Within evGW@r²SCAN, KTlO (C2/m) (-3.6% uniaxial strain along [010]) is found to have a computed E$_g$ of 2.39 eV.
Within DD-RSH-CAM, C12H12S4 (P21/c) (at 2 GPa) is found to have a computed lowest direct band-gap energy E$_{dir}$ of 2.949 eV.
ZrTi$_2$Si$_2$ (P4/mbm) (-2% axial strain in the [001] direction) was studied in DFT (PBEsol), where its near-Fermi-level density of states (DOS, window half-width ≈ 0.2 eV) equals 0.751 states/eV per atom, its E(ε) − E(0) equals 3.261 meV atom⁻¹ and its tension-positive uniaxial stress equals -3.479 GPa.
Within r2SCAN meta-GGA, Hg$_7$S$_6$Te (R$\bar{3}$m) is found to have a volume per atom of 22.1 Å3/atom.
Within MACE-MPA-0 (machine-learned potential), ReMoPBi$_3$ (Cm) is found to have a lowest q = 0 optical phonon frequency ν$_{opt}$ (minus sign if imaginary) of 57.69 1/cm.
Within r²SCAN+rVV10, TiMnTe$_4$ (C2/m) ((100)-plane biaxial strain: +0.8%) is found to have a magnetic moment per atom of 0.57 μB per atom.
Within DFT (PBEsol), Ti$_2$Co (I4/mmm) (+1.2% axial strain in the [110] direction) is found to have a volume per atom of 13.8 Å3/atom. In the lab, unstrained Ti2Co (Fd-3m) shows a volume of 12.70 Å³/atom (diffraction).
Within DFT (PBEsol), MoCo$_4$Cu (I422) is found to have a near-Fermi-level density of states (DOS, window half-width ≈ 0.2 eV) of 1.221 states/eV per atom, a near-E$_F$ spin polarization of -46.39 % and a maximum local spin moment of 0.703 Bohr magnetons.
Within HSE06+D3, GaS$_2$ (P$\bar{1}$) is found to have an a-axis length of 3.681 Å, a b-axis lattice constant of 5.247 Å, a cell length c of 7.512 Å, a density of 3.183 g cm⁻³ and a mean NN distance of 2.205 Å.
Within DFT (PBEsol), Sn3PtNi12 (P4/mmm) is found to have a density of 10.66 g cm⁻³, a mean NN distance of 2.571 Å, an a-axis length of 3.665 Å, a cell length c of 14.56 Å and a mean Pt-site bond distance (CN = 12) of 2.555 Å.
Within CAM-B3LYP, stannite Ag$_2$ZnSiSe$_4$ is found to have a computed lowest direct band-gap energy E$_{dir}$ of 4.016 eV.
UO$_2$Br (Cmcm) (+0.8% axial strain in the [100] direction) was studied in HSE06+D3(BJ), where its volume per atom equals 20.1 Å3/atom. When unstrained UO2Br (Cmcm) is measured, the volume is 20.63 Å³/atom (diffraction).
Within DFT-LDA, MnIr$_2$Al$_4$ (R$\bar{3}$m) is found to have a near-Fermi-level density of states (DOS, window half-width ≈ 0.2 eV) of 0.366 states/eV per atom, a near-E$_F$ spin polarization of -23.38 % and a maximum local spin moment of 2.752 Bohr magnetons.
HfWV$_2$Si$_4$ (Pmm2) was studied in DFT (PBEsol), where its volume per atom equals 14.4 Å3/atom.
Within DFT (PBEsol), Mn2Fe3Pt5 (P4/mmm) (on the lattice of Mn2Fe3Ni5) (remark: doubtful) is found to have a polycrystalline shear wave velocity of 3.817 km s⁻¹ and an elastic Debye temperature θ$_D$ of 574.8 K.
Within HSE06 hybrid DFT, Ba$_4$GeTeIBr (P2/m) is found to have a computed E$_g$ of 0.50 eV.
EuCoZn3 (Pm-3m) (at 15 GPa) was studied in PBEsol+U+SOC, where its magnetic moment per atom equals 1.39 μB per atom.
Co$_3$Ni$_7$ (Amm2) (-1% axial strain in the [100] direction) was studied in DFT (PBEsol), where its maximum first-shell bond length around nickel equals 2.476 Å and its strain averaged over the two transverse directions equals 0.369 %.
Within DFT (PBEsol), Mo$_2$Ru (I4/mmm) is found to have a ΔE$_f$ of 0.23 eV atom⁻¹.
Within rVV10, C6H8N2O2 (P21/c) (+2.4% biaxial strain in the (001) plane) is found to have a computed E$_g$ of 2.08 eV.
germanium disulfide (I$\bar{4}$2d) ((100)-plane biaxial strain: -1%) was studied in GLLB-SC, where its conduction-band effective mass equals 0.93 m_e.
sodium gallate (P6$_3$/mmc) was studied in rSCAN, where its computed E$_g$ equals 1.75 eV.
Within DFT (PBEsol), Nb3CrN3 (Immm) is found to have a volume per atom of 10.9 Å3/atom.
MoReTe$_4$ (P$\bar{6}$m2) (at p = 6 GPa) was studied in rev-vdW-DF2, where its volume per atom equals 22.6 Å3/atom.